First-principles data

[HSE06 hybrid DFT] LiAuI4 [P21/m]: calculated least direct gap = 1.12 eV
[HSE06 hybrid DFT] LiLaO2 [I41/amd]: calculated least direct gap = 4.30 eV
[HSE06 hybrid DFT] SbTeBr [P3m1, no. 156]: calculated least direct gap = 1.26 eV
[HSE06 hybrid DFT] Rb₂PbO₃ [Cmc2₁, no. 36]: calculated least direct gap = 2.75 eV
[r²SCAN+U] CoMn₂F₆ [C2/m, no. 12]: calculated least direct gap = 3.68 eV
[r²SCAN+rVV10] TlSbTe₂ (thallium antimony telluride) [P-1, no. 2]: calculated least direct gap = 0.73 eV
[HSEsol] BiOBr (bismuth oxybromide) [Pnma, no. 62]: calculated least direct gap = 3.77 eV, density = 7.88 g/cm³, energy above competing phases = 88 meV/atom; vs experimental value: BiOBr (P4/nmm): smallest direct gap = 3.0 eV (293 K, optical absorption), density = 8.08 g/cm³ (288 K)
[r²SCAN+U] Na2MgMn3Cl11 [Cm]: calculated least direct gap = 0.07 eV
[HSE06 hybrid DFT] BiB₂AsO₆ [Pc, no. 7]: calculated least direct gap = 5.38 eV
[HSE06 hybrid DFT] Sr₃La₂Hf₃O₁₂ [P1, no. 1]: calculated least direct gap = 5.40 eV
[HSE06 hybrid DFT] SrBiCuS₃ [P4/nmm, no. 129]: calculated least direct gap = 0.83 eV
[HSE06+D3] CaBi2Se2S2 [R-3m]: calculated least direct gap = 1.30 eV, density = 6.34 g/cm³, energy above competing phases = 24 meV/atom
[HSE06 hybrid DFT] K₂Ag₄S₃ [C2/m, no. 12]: calculated least direct gap = 0.88 eV
[HSE06 hybrid DFT] Hg2HfF6 [C2/m]: calculated least direct gap = 4.15 eV, density = 6.79 g/cm³, energy above competing phases = -19 meV/atom
[HSE06 hybrid DFT] NaBiSI₂ [Cmcm, no. 63]: calculated least direct gap = 1.67 eV
[r2SCAN meta-GGA] CuAu₂O₄ [P4/m, no. 83]: calculated least direct gap = 1.08 eV
[HSE06 hybrid DFT] LiN₃ (lithium azide) [R-3m, no. 166]: calculated least direct gap = 5.55 eV
[HSE06 hybrid DFT] LiSmS₂ [R-3m, no. 166] (remark: 4f levels left out): calculated least direct gap = 3.54 eV
[HSE06 hybrid DFT] LaYO₃ (lanthanum yttrium oxide) [R3c, no. 161]: calculated least direct gap = 5.95 eV
[HSE06 hybrid DFT] CsCdBr₃ (cesium cadmium bromide) [Imma, no. 74]: calculated least direct gap = 1.96 eV; vs experimental value: CsCdBr3 (P63/mmc): optical gap = 4.1 eV (experimental value quoted from earlier work)
[HSE06 hybrid DFT] Cs2PtTe2 [Immm]: calculated least direct gap = 2.34 eV
[HSEsol] RbLuHfO4 [P2/m]: calculated least direct gap = 5.21 eV, density = 8.66 g/cm³
[r²SCAN+U+rVV10] MnZrI₆ [P-31c, no. 163]: calculated least direct gap = 1.90 eV
[HSEsol] BaCa2Sb2 [I4/mmm]: calculated least direct gap = 0.52 eV, density = 4.25 g/cm³, energy above competing phases = 158 meV/atom